According to r²SCAN, tetragonal Ba2HfSi2O8 (P4bm, tetragonal) has a volume of 15.2 Å³ per atom.

According to optB86b-vdW, monoclinic RuN2O2F4 (C2/m, monoclinic) has a volume of 13.2 Å³ per atom.

According to r²SCAN, hexagonal Hf8Ti3Ta5Al12 (P6mm, hexagonal) has a volume of 17.6 Å³ per atom.

According to r2SCAN+rVV10, monoclinic PbTi2O6 (C2/m, monoclinic) has a volume of 11.9 Å³ per atom.

At the r2SCAN+U level, Cs5Tl3Ni8Cr12O48 (P1) shows a volume of 14.7 Å³ per atom.

According to r2SCAN+rVV10, HgCd2BeTe4 (I-42m) has a volume of 31.0 Å³ per atom.

At the r²SCAN level, orthorhombic Lu2SnS5 (Imm2, orthorhombic) shows a volume of 25.0 Å³ per atom.

At the r2SCAN+rVV10 level, rhombohedral NaInSe2 (R-3m, rhombohedral) shows a volume of 23.6 Å³ per atom. In experiments on NaInSe2 (R-3m), the volume is 23.79 Å³/atom (diffraction).

According to r²SCAN, YMo2SiC (Cmcm) has a volume of 16.1 Å³ per atom.

At the r2SCAN+U level, triclinic Co3Mn7O11 (P1, triclinic) shows a volume of 10.9 Å³ per atom.

According to PBEsol, ScNb3O (P4/mmm) has a volume of 15.5 Å³ per atom.

At the r2SCAN+D4 level, trigonal Pt2Al2GeO5(OH) (P3m1, trigonal) shows a volume of 10.1 Å³ per atom.

According to r²SCAN, cubic NbMo2Ga (Fm-3m, cubic) has a volume of 15.8 Å³ per atom.

According to r2SCAN+rVV10, triclinic C12H11BNF3 (P1, triclinic) has a volume of 9.7 Å³ per atom.

According to r2SCAN+rVV10, hexagonal TlS (P63/mmc, hexagonal) has a volume of 27.9 Å³ per atom. In experiments on TlS (I4/mcm), the volume is 25.76 Å³/atom (diffraction).

According to r²SCAN, orthorhombic CaGa2O4 (Pmmn, orthorhombic) (non-spin-polarized) has a volume of 11.8 Å³ per atom. When CaGa2O4 (P21/c) is measured, the volume is 13.29 Å³/atom (diffraction).